Simulation summary

With EAM (force field), we obtain for copper a volume of 12 Å³ per atom. When Cu (Fm-3m) is measured, the volume is 11.79 Å³/atom (293 K, diffraction). Calculations on C (R-3m) (-1.5% biaxial strain in the (0001) plane) with LDA yield a volume of 9 Å³ per atom. In experiments on unstrained C (Fd-3m), the volume is 5.67 Å³/atom (313 K, diffraction). With LDA, we obtain for hcp Ru (P63/mmc) a volume of 13 Å³ per atom. In experiments on it, the volume is 13.57 Å³/atom (diffraction). Calculations on gallium(III) arsenide (-1.5% uniaxial strain along [110]) with r²SCAN yield a volume of 23 Å³ per atom. Measurements on unstrained GaAs (F-43m) find a volume of 22.59 Å³/atom (diffraction).